DFT results

formula  symmetry  system  expt.  theory  remark  result
Pt4Se7Te  -  sheet  -  PBE  doubtful  electron affinity 4.89 eV
Mg$_2$ZnO$_3$  P$\bar{3}$m1  Zn-site Bi, 1/4 substitution  -  r2SCAN  -  a 3.049 Å; cell length c 7.648 Å; average bond length at the dopant site (6 nearest neighbors) 2.348 Å; change in cell volume per atom 9.005 %
Ti$_3$Co$_2$NiGe$_3$  Amm2  -  -  PBE  -  ΔH$_f$ -0.61 eV per atom
1T-titanium diselenide  -  Ti-site Nb, -3.6% (0001) epitaxial strain, dopant fraction 1/9  -  MACE-MPA-0 (machine-learned potential)  doubtful: it includes the strain energy of another functional's geometry  substitution energy 0.76 eV
MoSTe  P$\bar{3}$m1  freestanding sheet, 1-layer slab  -  PBEsol  -  calculated lowest direct band-gap energy E$_{dir}$ 1.523 eV
Li$_3$YBi$_2$  P$\bar{3}$m1  (10$\bar{1}$0) slab, thickness t = 8.1 Å  -  PBEsol  -  calculated energy band gap 0.21 eV
LaCoAl$_4$  Pmma  (001) slab, thickness t = 13.8 Å  -  LDA  -  work function Φ 3.37 eV
Sc2GaN3  Immm  (010) surface, 4.5 Å film  -  PBEsol  -  valence band maximum below the vacuum level 3.96 eV
CuAl2-type chromium diantimonide  -  neutral Sb-on-Cr antisite, in the chromium-rich limit, using a cell of 24 atoms  -  PBEsol  -  ΔE$_f$ 1.72 eV
Bi$_2$InSbTe$_6$  Cm  freestanding sheet, layer count 2  -  PBE+D3(BJ)  doubtful  valence band maximum below the vacuum level 4.81 eV
IrCoNiAl3  P4mm  Ge substituting for Al (next to 6 Al, 4 Ir and 4 Ni), 16.7% Ge  -  PBEsol  -  density of states within about 0.4 eV of the Fermi energy 0.422 states/eV per atom; spin polarization near E$_F$ 1.28 %; net spin magnetisation per cell 0.988 Bohr magnetons; largest local magnetic moment (spin contribution) 0.468 Bohr magnetons
arsenic triselenide (As$_2$Se$_3$)  P2$_1$/c  freestanding sheet, layer count 2  -  PBE+D3(BJ)  -  cleaving energy 0.47 J/m2
Bi$_3$SbTe$_6$  -  neutral Te-site vacancy (site 5 of 6) in a sheet, 20-atom simulation cell  -  LDA  doubtful  valence band maximum below the vacuum level 4.92 eV
ordered Si$_{0.125}$Ge$_{0.875}$  Amm2  neutral Si-on-Ge antisite (site 2 of 5), 32-atom simulation cell  -  LDA  -  calculated E$_{LUMO}$ − E$_{HOMO}$ 0.000 eV
NbMoAs$_2$  P$\bar{6}$m2  (11$\bar{2}$0) slab, thickness t = 9.5 Å  -  LDA  -  calculated energy band gap 0.00 eV
hcp scandium  -  -  volume = 25.00 Å³/atom (diffraction)  PBEsol  -  volume 23.6 Å³ per atom